* Y2Si2O7 (yttrium pyrosilicate) (C2): a learned potential, quasi-harmonic to first order, on a structure that the potential relaxed and DFT didn't mean linear thermal expansivity at 300 K calculated with a machine-learned force field (MLFF) 6.8 ×10⁻⁶ K⁻¹, MLIP-predicted mean CLTE, 300 K to 1000 K 8.0 ×10⁻⁶ K⁻¹, average Grüneisen parameter at 300 K from a machine-learning potential 0.98, constant-volume temperature derivative of pressure at 300 K from a machine-learned force field 2.24 MPa/K [observed: Y2Si2O7 (C2/m): linear thermal expansion coefficient 4 10⁻⁶/K (powder, 293.15 to 1473.15 K, high-temperature X-ray diffraction)]
* GdSc15O24 (R-3): a learned potential, quasi-harmonic to first order, on a structure that the potential relaxed and DFT didn't mean linear thermal expansivity at 300 K calculated with a machine-learned force field (MLFF) 6.2 ×10⁻⁶ K⁻¹, MLIP-predicted mean CLTE, 300 K to 1000 K 7.7 ×10⁻⁶ K⁻¹, average Grüneisen parameter at 300 K from a machine-learning potential 1.29, constant-volume temperature derivative of pressure at 300 K from a machine-learned force field 3.33 MPa/K, linear thermal expansion coefficient along the a axis at 300 K from a machine-learning potential 6.5 ×10⁻⁶ K⁻¹, αb (300 K, MLIP) 6.5 ×10⁻⁶ K⁻¹